Q: What does GGA-PBEsol give for a RhPb2(1 0 1) slab (#140) (6.6 Å thin film)?
A: The mean NN distance is 2.750 Å, the distance between the top and bottom atomic planes of the slab is 5.008 Å and the shortest interatomic contact is 2.686 Å.

Task: estimate the BLYP result for CsCl-type FeAl (remark: doubtful: it includes the strain energy of another functional's geometry).
Answer: ΔHf -0.33 eV atom⁻¹
In experiments on it, the formation enthalpy is -51.1 kJ/mol, or -0.265 eV/atom (298 K).

Q: What does GGA-PBEsol give for LaCo2B2 (#139)?
A: The unit-cell parameter a is 3.559 Å, the lattice parameter c is 10.11 Å, the ρ_calc is 7.218 g/cm^3, the mean NN distance is 2.183 Å and the shortest interatomic contact is 1.972 Å.
Experimentally, it has a = 3.61, c = 10.2 Å (ThCr2Si2 type, polycrystal, powder X-ray diffraction).

Task: estimate the PET-MAD-S 1.6 (machine-learned potential) result for InGa2PSb2 (#156).
Answer: volume per atom 27.9 Å³/atom

Q: What does GGA-PBEsol give for the (110) surface of ZrSiO4 (I41/amd) (4.6 Å film)?
A: The ionization potential is 7.68 eV.

Task: estimate the PBE+D4 result for Ga2NP (#160) (remark: doubtful: it includes the strain energy of another functional's geometry).
Answer: ΔHf -0.24 eV atom⁻¹

Q: What does PET-MAD-S 1.6+D3(BJ) (machine-learned potential) give for Pt4Tl2Bi3I3 (#8)?
A: The lowest optical phonon frequency at Γ (imaginary shown as negative) is 41.74 cm⁻¹.

Q: What does MS2 give for CuPt-type In0.5Ga0.5P (remark: doubtful: it includes the strain energy of another functional's geometry)?
A: The ΔHf is -0.27 eV atom⁻¹.

Q: What does GGA-PBE give for As substituting for Ge (next to 4 Si) in SnSi4Ge5 (Cm) (1 in 15) (remark: doubtful: it includes the strain energy of another functional's geometry)?
A: The energy of substitution is 0.64 eV.

Q: What does EAM (force field) give for the (001) surface of B11 ZrAg (P4/nmm) (6.5 Å film)?
A: The γ_surf is 2.20 J m-2.

Task: estimate the GGA-PBE result for MnFe2Co (P3m1).
Answer: DOS within ~0.2 eV of EF 1.310 states/eV per atom and average band velocity magnitude at EF 2.855 10⁵ m/s

Q: What does PET-OMat-S (machine-learned potential) give for ordered Ta0.5Nb0.5N (#187)?
A: The ΔHf is -1.09 eV atom⁻¹.

Task: estimate the GGA-PBE result for a ZnTe(1 1 0) slab (12.7 Å thin film).
Answer: ionization potential 5.02 eV
In experiments on the (110) surface of ZnTe (F-43m), the ionisation energy is 5.76 eV ((110) face).

Task: estimate the GGA-PBE result for a neutral Bi vacancy in Zr3Mo3Bi2 (R32) (32-atom cell, from the pure elements).
Answer: defect formation energy 2.90 eV

Task: estimate the PBE+D3(BJ) result for a two-dimensional structure of InOCl (#59) (1 ML).
Answer: mean NN distance 2.280 Å, z_max − z_min of the atomic positions 5.665 Å, unit-cell parameter a 3.549 Å and cell parameter along the b axis 4.101 Å

Task: estimate the PBE+D3(BJ) result for an ordered HgSe0.2Te0.8(0 1 0) slab (#8) (6.8 Å thin film).
Answer: calculated Eg^dir 0.880 eV

Q: What does PW91 give for ordered Ba0.5Sr0.5Si6 (#38)?
A: The ΔHf is -0.12 eV atom⁻¹.

Task: estimate the PBE+D3(BJ) result for Be2TeSe (P-4m2).
Answer: CBM effective mass 0.33 m_e

Task: estimate the GGA-PBEsol result for an ordered Sn0.5Ge0.5(10-10) slab (#164) (7.4 Å film with H-terminated surfaces).
Answer: DOS within ~0.2 eV of EF 0.059 states/eV per atom and surface energy referenced to the bulk and molecular H2 0.254 J m-2

Q: What does rev-vdW-DF2 give for an iron substitutional on tin in 1T-SnSe2 (-1% biaxial strain in the (0001) plane, 1/9 doping)?
A: The unit-cell parameter a is 3.803 Å, the lattice parameter c is 5.799 Å, the mean dopant-site bond length (CN = 6) is 2.425 Å and the ΔV_atom/V_atom is -5.836 %.

Task: estimate the GGA-PBE result for Ru2CoCuAl8 (#123).
Answer: DOS within ~0.4 eV of EF 0.387 states/eV per atom, Voigt–Reuss–Hill shear modulus 67.71 GPa, Young's modulus E in the Hill approximation 170.6 GPa and maximum zone-centre vibrational frequency of the computational cell 441.1 cm⁻¹

Task: estimate the GGA-PBE result for Ti2TaWCo8 (#156) (remark: doubtful).
Answer: magnetization M 0.35 μB/atom

Task: estimate the GGA-PBE result for Ag2AlGaTe4 (#82) (remark: doubtful).
Answer: mean clamped-ion dielectric constant 10.98 and directionally averaged long-wavelength refractive index 3.314

Q: What does GGA-PBE give for a hexagonal diamond Si(0001) slab (12.7 Å film with H-terminated surfaces)?
A: The ionization potential is 4.57 eV.

Q: What does SCAN give for a neutral germanium-on-carbon antisite defect (site 1 of 3) in GeSi8C3 (#8) (36-atom host supercell)?
A: The DOS within ~0.4 eV of EF is 0.085 states/eV per atom.

Task: estimate the GGA-PBE result for an InSn(0 1 0) slab (#12) (10.1 Å thin film).
Answer: workfunction 3.94 eV

Q: What does GGA-PBEsol give for a Se(1 1 0) slab (#55) (7.2 Å thin film) (remark: doubtful: differences from other cells or methods may come from unequal k-meshes, smearings or other settings)?
A: The mean NN distance is 2.385 Å, the distance between the top and bottom atomic planes of the slab is 5.755 Å and the shortest interatomic contact is 2.376 Å.

Q: What does GGA-PBEsol give for the (010) surface of AuAl (P21/m) (7.0 Å film)?
A: The workfunction is 4.29 eV.

Q: What does GGA-PBEsol give for HfTaN2 (#38)?
A: The DOS within ~0.4 eV of EF is 0.321 states/eV per atom.

Task: estimate the GGA-PBEsol result for BaSrHfTiO6 (#82).
Answer: unit-cell parameter a 5.691 Å and lattice parameter c 8.078 Å

Task: estimate the GGA-PBEsol result for CoPtSi4 (#123).
Answer: ΔHf -0.54 eV atom⁻¹

Task: estimate the GGA-PBE result for TaMoC2 (P-6m2).
Answer: DOS within ~0.4 eV of EF 0.505 states/eV per atom, Voigt–Reuss–Hill shear modulus 181.9 GPa, Young's modulus E in the Hill approximation 458.3 GPa, elastic modulus C11 540.7 GPa, elastic modulus C12 208.4 GPa and elastic modulus C13 148.8 GPa